Simulation summary

PbGe$_{2}$Se$_{3}$ [P2$_{1}$/m, no. 11], cell parameters taken from PbSn$_{2}$Se$_{3}$ by hybrid DFT (HSE06) -> computed lowest direct bandgap 0.661 eV
Cs2ThI6 [Fm-3m] by PBEsol+SOC -> computed lowest direct bandgap 2.664 eV
YScAl2N4 [I-4m2] by BLYP -> computed lowest direct bandgap 1.111 eV
half-Heusler TiPtGe [F-43m], +2.4% biaxial strain in the (110) plane, other dimensions held by MS2 -> computed lowest direct bandgap 1.756 eV
SnS2 [R-3m] by DD-PBE0 -> computed lowest direct bandgap 2.481 eV [expt.: SnS2 (CdI2 type (C6), P-3m1): smallest direct gap 2.88 eV (direct transition, optical absorption)]
Bi$_{2}$Ba$_{2}$O$_{7}$ [C2/m, no. 12] by DFT-LDA -> computed lowest direct bandgap 1.080 eV
molybdenum diselenide [P$\bar{6}$m2, no. 187], at a pressure of 0.5 GPa by r²SCAN+D3(BJ) -> computed lowest direct bandgap 1.576 eV [expt.: MoSe2 (P63/mmc) at ambient pressure: smallest direct gap 1.55 eV (single crystal, 300 K, A exciton transition energy, exciton binding not added, piezoreflectance)]
C₉H₈BrNS [P1̄], at 0.5 GPa by r²SCAN+D3(BJ) (remark: doubtful: the cells may differ in a second way, such as a distortion that only some of them made, so their differences needn't come from the stated change) -> computed lowest direct bandgap 2.144 eV
CaSrNaKI$_{6}$ [R3, no. 146], under uniaxial strain of -1% in the [11$\bar{2}$0] direction by hybrid DFT (HSE06) -> computed lowest direct bandgap 5.226 eV
Bi2O2S [Pnnm] by hybrid DFT (HSE06) -> computed lowest direct bandgap 2.094 eV
B2SbAs [P-4m2] by DFT (PBEsol) -> computed lowest direct bandgap 0.421 eV
Sc$_{2}$MgGeO$_{6}$ [R3, no. 146], cell parameters taken from MgSc$_{2}$HfO$_{6}$ by DFT (r2SCAN) -> computed lowest direct bandgap 4.410 eV
C$_{20}$H$_{16}$Br$_{2}$ [P$\bar{1}$, no. 2], at a pressure of 4.5 GPa by r²SCAN+D3(BJ)+SOC -> computed lowest direct bandgap 3.212 eV
InAgS$_{2}$O$_{8}$ [C2/m, no. 12] by hybrid DFT (HSE06) -> computed lowest direct bandgap 4.529 eV, median energy of optical transitions 13.47 eV
Ruddlesden-Popper Zr$_{3}$Ba$_{4}$S$_{10}$ [I4/mmm, no. 139], under uniaxial strain of -1.5% in the [110] direction by PBE0 -> computed lowest direct bandgap 2.148 eV, ΔE vs. the undeformed cell 1.654 meV per atom, uniaxial stress (+ tensile, − compressive) -1.348 GPa
TlPS$_{3}$ [Immm, no. 71] by revPBE0 -> computed lowest direct bandgap 3.603 eV, median energy of optical transitions 7.762 eV
AgK$_{2}$Cs$_{3}$Sb$_{2}$ [R$\bar{3}$m, no. 166], -1.2% biaxial strain parallel to (10$\bar{1}$0) by hybrid DFT (HSE06) -> computed lowest direct bandgap 1.940 eV, ΔE vs. the undeformed cell 1.296 meV per atom, avg. in-plane stress (+ = tension) -0.404 GPa
Hg6ZnCd5Se4Te8 [Fmm2], +3.6% shear strain between [100] and [010] by DFT (r2SCAN) (remark: doubtful: the gap is so narrow that the bands may be crossed or inverted) -> computed lowest direct bandgap 0.064 eV
wurtzite InSb [P63mc] by hybrid DFT (HSE06) -> computed lowest direct bandgap 0.297 eV [expt.: InSb (zinc blende, F-43m): band gap 0.24 eV]
C26H18N4Ni [Cmc21], at 3 GPa by DD-RSH-CAM -> computed lowest direct bandgap 2.614 eV
PtSn$_{2}$S$_{6}$ [C2/m, no. 12], -1.5% biaxial strain parallel to (001), zero out-of-plane strain by rev-vdW-DF2 -> computed lowest direct bandgap 1.399 eV
TiSn2S6 [P-31m], on the lattice of HfSn2S6 by hybrid DFT (HSE06) -> computed lowest direct bandgap 1.143 eV
Mg2SiO4 [P-3m1], -2.4% biaxial strain in the (0001) plane by hybrid DFT (HSE06) -> computed lowest direct bandgap 6.896 eV, reciprocal of the direction-averaged inverse hole effective mass 3.644 m_0, ΔE vs. the undeformed cell 10.10 meV per atom, avg. in-plane stress (+ = tension) -6.562 GPa [expt.: unstrained Mg2SiO4 (forsterite, olivine, Pnma): band gap 8.8 eV (approximate)]
ZnBe$_{2}$BaB$_{2}$O$_{6}$F$_{2}$ [P$\bar{3}$, no. 147] by hybrid DFT (HSE06) -> computed lowest direct bandgap 7.416 eV